DFT results

[r²SCAN] spinel HgCr₂Se₄, point defect V_Cr[0], periodic cell with 28 atoms: average DOS within approximately ±0.4 eV of the Fermi level = 0.303 states/eV per atom, electron spin polarization in an energy window around EF = 57.35 %, net spin magnetic moment per cell = 18.11 μ_B, maximum local spin moment = 3.075 μ_B
[r²SCAN] ScCr3W2 in Cm: density = 11.02 g/cm^3, average distance from each atom to its closest neighbor = 2.564 Å, a = 9.724 Å, lattice parameter b = 3.034 Å, cell parameter along the c axis = 6.132 Å, lattice angle β of the conventional cell = 108.7 °
[PBE0] ReGe₅N₆O₃ in P1, middle dopant pair (remark: doubtful: it includes the strain energy of another functional's geometry): pair interaction energy (negative = attractive) = -0.243 eV
[GGA-PBEsol] Zr₃Ni in Cmcm, point defect Zn_Ni, substitution level 1/6: average DOS within approximately ±0.4 eV of the Fermi level = 1.095 states/eV per atom
[optB88-vdW] Mg2Hf2Pt3 in R-3m, Zr substituting for Hf, 1 in 8 (remark: doubtful: it includes the strain energy of another functional's geometry): substitutional energy = 0.26 eV
[r²SCAN] monazite-type BiPO₄ in P2₁/c, point defect Si_P, substitution level 1/4: substitutional energy = 1.43 eV
[r²SCAN] (112̄0) Y₂Ni₂Te surface in P6̄m2, 8.0-Å-thick slab: surface formation energy = 1.17 J m⁻²
[r²SCAN] CsMgTlCl₆ in P312: calculated smallest valence-to-conduction band gap at the same k-point = 2.934 eV
[HSE] (100) Na₂CdTiO₄ surface in I4̄, 10.2-Å-thick slab: calculated E_gap = 3.79 eV
[HSE] metacinnabar (HgS), point defect O_S, 3.7% O doping: calculated widest DOS gap near the Fermi level EF = 0.337 eV, calculated energy gap between occupied and unoccupied states = 0.337 eV; vs experiment: HgS (F-43m): optical gap = 0.54 eV (film, absorption edge from transmission and reflection)
[r²SCAN] YbCu₂ in I4₁/amd: average volume per atom = 15.9 A^3/atom; vs experiment: YbCu2 (Imma): volume = 18.22 Å³/atom (diffraction)
[PET-OMat-S (machine-learned potential)] Cs₅AgBr₄ in I4/mmm: K0 = 9 GPa
[r²SCAN0] CdZn₅O₆ in C222, point defect V_Zn[0] (site 2 of 3), periodic cell with 24 atoms (remark: doubtful): calculated widest DOS gap near the Fermi level EF = 1.840 eV
[SOGGA] Zr6CN2 in P-31m, (10-10) surface, 9.8 Å film: calculated E_gap = 0.00 eV
[GGA-PBEsol] AgCu3Al2 in P3m1, (11-20) surface, 4.1 Å film: surface formation energy = 1.45 J m⁻²
[GGA-PBEsol] (100) IrNi surface in I4₁/amd, 5.4-Å-thick slab: surface formation energy = 3.03 J m⁻²
[HSE] TiRuIrSn in I4̄m2: average DOS within approximately ±0.4 eV of the Fermi level = 0.248 states/eV per atom
[GGA-PBEsol] CoNiZnGe in F4̄3m, point defect V_Zn[0], 32 atoms per supercell, pure elements as reference: energy of formation = 0.69 eV
[HSE] ScBr3, sheet: calculated widest DOS gap near the Fermi level EF = 4.510 eV, calculated energy gap between occupied and unoccupied states = 4.510 eV
[r²SCAN] Cs2InF5 in P4/mmm, neutral In vacancy, 32-atom cell: net spin magnetic moment per cell = 3 μ_B, maximum local spin moment = 0.694 μ_B
[r²SCAN] NaC2O2 in P21/c, N substituting for O (4-fold site), 6.25% N: net spin magnetic moment per cell = 1 μ_B, maximum local spin moment = 0.304 μ_B
[LDA] In₃Ga₂N₅ in Cm, point defect V_In[0] (site 3 of 3), 30 atoms per supercell, pure elements as reference (remark: doubtful: it includes the strain energy of another functional's geometry): energy of formation = 6.46 eV
[MS-B86bl] ZrTiMoIr in F4̄3m, point defect Ti_Ir[0], 32 atoms per supercell, pure elements as reference (remark: doubtful: it includes the strain energy of another functional's geometry): energy of formation = 1.84 eV
[TM] (010) NbRuP surface in Pnma, 5.6-Å-thick slab (remark: doubtful: it includes the strain energy of another functional's geometry): surface formation energy = 3.03 J m⁻²
[LDA] β-BaV₂P₄O₁₄, point defect S_O (site 5 of 7), substitution level 1/28: net spin magnetic moment per cell = 8 μ_B, maximum local spin moment = 1.893 μ_B
[HISS] (100) YNbAsO surface in P4/nmm, 3.9-Å-thick slab: average DOS within approximately ±0.2 eV of the Fermi level = 0.225 states/eV per atom
[HSE] SrCa₇ in Fm3̄m, point defect Y_Sr, substitution level 1/4 (remark: doubtful: it includes the strain energy of another functional's geometry): substitutional energy = 0.36 eV
[PET-MAD-S 1.6 (machine-learned potential)] FrAsSe₃ in P2₁: Hill shear modulus = 6.60 GPa, Young's modulus (Voigt–Reuss–Hill average) = 17.32 GPa, isotropic Poisson ratio (VRH) = 0.312, isotropic aggregate VP = 2.205 km s⁻¹, transverse acoustic velocity vT in polycrystalline form = 1.153 km s⁻¹, Debye temperature ΘD from the average sound velocity = 116.6 K
[HSE] LuPdSn in P31m, point defect Luᵢ[0], 27 atoms per supercell, pure elements as reference (remark: doubtful: it includes the strain energy of another functional's geometry): energy of formation = 4.80 eV
[vdW-DF-C09] Au₆Ag₅Ge in Immm: average DOS within approximately ±0.4 eV of the Fermi level = 0.303 states/eV per atom
[HSE] PdAgF4 in P21/c, (001) surface, 8.4 Å film: work function φ = 7.73 eV
[GGA-PBEsol] SrLaCo₂O₅ in P4/mmm: magnetization M = 0.38 Bohr magnetons per atom